Calculated properties

The neutral point defect Vac(Ni) (site 2 of 2) in orthorhombic CoNi₃Si₈ [No. 47] (simulation box of 24 atoms) was studied in DFT-LDA, where its average outward breathing displacement of the defect's nearest neighbours equals -0.117 Å and its maximum atomic displacement in the host lattice equals 0.139 Å. Within GGA-PBE, the tetragonal GaLi₂PTe(110) surface [No. 123] (10.2 Å thin film) is found to have a theoretical energy gap of 0.00 eV. The point defect Ga(Al) in alpha-sodium aluminate (1-in-16 replacement) was studied in GGA-PBE (remark: doubtful: it includes the strain energy of another functional's geometry), where its substitutional energy equals 3.01 eV. orthorhombic FeNi [No. 66] was studied in GGA-PBE, where its net spin moment equals 1.62 μB per atom. Experiment gives FeNi (alloy, Fm-3m) a saturation moment per atom of 1.64 μB (magnetic induction). Within HSE06@PBE, PtPdSe2S2 [P21/c] is found to have a theoretical lowest direct band-gap energy E_dir of 1.511 eV. Bi2Se2IBr [Pmn21] was studied in PET-OMAD-S (machine-learned potential), where its θ_D from elastic constants equals 109.6 K. Within GGA-PBE, tetragonal Ge₃PbSi₂ [No. 119] (remark: doubtful) is found to have a DOS near E_F (about ±0.2 eV) of 0.080 states/eV per atom. Within PW91, Al substituting for Si in Ge2SiC [P3m1] (1 in 9) (remark: doubtful: it includes the strain energy of another functional's geometry) is found to have a substitutional energy of 0.13 eV.